Task: estimate the GGA-PBEsol result for KScS2 (space group P-3m1).
Answer: mean atomic volume 22.6 Å³/atom
Experimentally, KScS2 (R-3m) has a volume of 22.76 Å³/atom (292 K, diffraction).

Task: estimate the HSE result for Heusler AlRu2Ta (remark: doubtful: it includes the strain energy of another functional's geometry).
Answer: ΔHf -1.02 eV atom⁻¹